{"compound": "CoFe₂Mn₃", "system": "film with its surfaces parallel to the (010) planes, about 8 Å thick (on the ordered crystal's own axes), with Pt for the outermost Mn", "method": "r2SCAN meta-GGA", "remark": "doubtful: the cells may be in different spin or electronic states, so their differences needn't come from the stated change", "degree of spin polarisation around EF [%]": -13.01, "maximum site-projected spin moment [μ_B]": 3.631}
{"compound": "Pd8AuIn2", "space_group": "C2/m", "method": "DFT (PBEsol)", "DOS near EF (about ±0.4 eV) [states/eV per atom]": 0.669, "VRH shear modulus G [GPa]": 53.77, "Young's modulus (Voigt–Reuss–Hill average) [GPa]": 146.3, "ν (Hill average)": 0.360, "polycrystalline longitudinal sound velocity [km s⁻¹]": 4.462, "transverse sound velocity vt of the polycrystalline aggregate [km s⁻¹]": 2.085}
{"compound": "spinel Ga₂ZnO₄", "space_group": "Fd3̄m, no. 227", "system": "zirconium atom occupying a zinc lattice site (ZrZn), 1 in 8", "method": "HSE06 hybrid DFT", "computed largest energy gap near the Fermi level [eV]": 3.877, "computed HOMO-LUMO energy gap ΔEHL [eV]": 0.000}
{"compound": "Ga2AlB3As6", "space_group": "Cm", "system": "neutral B interstitial, 48-atom cell, from the pure elements", "method": "DFT (PBEsol)", "remark": "doubtful: it relaxed to a cell whose proportions differ from the given one's by over 8%", "formation energy [eV]": 2.82}
{"compound": "NiPt₂CoFe₆", "space_group": "P4mm, no. 99", "system": "(110) slab, 5.8 Å film", "method": "HSE06 hybrid DFT", "net magnetization [μ_B/atom]": 2.24}
{"compound": "SnLiRbCl₆", "space_group": "P312, no. 149", "system": "(112̄0) slab, 6.5 Å film", "method": "PBEsol+D3(BJ)", "IP [eV]": 7.00}
{"compound": "ScRhAu2", "space_group": "I4/mmm", "method": "mTASK", "computed band gap Eg [eV]": 0.00}
{"compound": "SnTa₈", "space_group": "I4/mmm, no. 139", "system": "(100) slab, 14.7 Å film", "method": "HSE06 hybrid DFT", "computed band gap Eg [eV]": 0.00}
{"compound": "VTlCs₂Se₄", "space_group": "I4̄2m, no. 121", "system": "(100) slab, 12.7 Å film", "method": "HSE06 hybrid DFT", "electron affinity χ [eV]": 3.44}
{"compound": "ReCsF₆", "space_group": "R3̄, no. 148", "method": "DFT (PBEsol)", "cell volume per atom [Å^3/atom]": 18.8, "experiment": "volume 18.11 Å³/atom (diffraction)"}
{"compound": "Ga₄La₉", "space_group": "I4/m, no. 87", "method": "SevenNet-l3i5 (machine-learned potential)", "remark": "without LO-TO splitting", "top zone-centre optical mode [cm⁻¹]": 133}
{"compound": "B20 AlPt", "system": "gallium atom occupying a platinum lattice site (GaPt), 1 in 16", "method": "HSE06 hybrid DFT", "substitution energy E_sub [eV]": 2.65}
{"compound": "BaSr3O8", "space_group": "Immm", "method": "HSE06 hybrid DFT", "cell volume per atom [Å^3/atom]": 14.7}
{"compound": "ilmenite-type MgGeO₃", "method": "M05", "computed largest energy gap near the Fermi level [eV]": 7.222, "computed HOMO-LUMO energy gap ΔEHL [eV]": 7.222, "experiment": "MgGeO3 (Pbca): optical gap 5.68 eV (polycrystal, 295 K, diffuse reflectance)"}
{"compound": "Re₃TaS₄Te₄", "space_group": "R3m, no. 160", "system": "vanadium atom occupying a tantalum lattice site, 1 in 4", "method": "DFT (PBEsol)", "substitution energy E_sub [eV]": -0.08}
{"compound": "stannite CdCu₂GeTe₄", "system": "magnesium atom occupying a cadmium lattice site (MgCd), 1 in 4", "method": "HSE12s", "remark": "doubtful", "computed largest energy gap near the Fermi level [eV]": 0.745}